DFT results

- Ga4SeS3 [P3m1], +1.5% biaxial strain in the (0001) plane: PET-OMat-S+D3(BJ) (machine-learned potential) volume 22.8 Å³/atom
- HfZrS₄ [I4̄m2]: DFT-PBE volume 23.5 Å³/atom
- Lu₂RhCoC₂ [Pmmm]: PET-OMat-S (machine-learned potential) volume 14.9 Å³/atom
- diamond (C), pressure: 3 GPa: GFN1-xTB (tight binding) volume 5.5 Å³/atom; vs experimental value: C (Fd-3m) at ambient pressure: volume = 5.67 Å³/atom (313 K, diffraction)
- FePdCo₂ [I4/mmm], (001) in-plane biaxial strain of +2.4%: DFT (r2SCAN) volume 12.5 Å³/atom
- In₂GaNSb₂ [P3m1]: DFT-PBE volume 27.0 Å³/atom
- GeSi₅ [Imm2]: PET-OMat-S (machine-learned potential) volume 20.9 Å³/atom
- LiAgCO₃ [Cc]: DFT-PBEsol volume 11.1 Å³/atom
- Y₂In₂AlN₅ [R3̄m], (0001) in-plane biaxial strain of +3%: PET-OMAD-S (machine-learned potential) volume 12.9 Å³/atom
- ZrTiSi₂ [Pmc2₁], under uniaxial strain of +2% in the [100] direction: DFT (LDA) volume 15.9 Å³/atom
- HgZnSSe [P3m1]: Stillinger-Weber (force field) volume 24.0 Å³/atom
- AlB2-type TiB2 [P6/mmm]: DFT (r2SCAN) volume 8.5 Å³/atom; vs experimental value: volume = 8.55 Å³/atom (diffraction)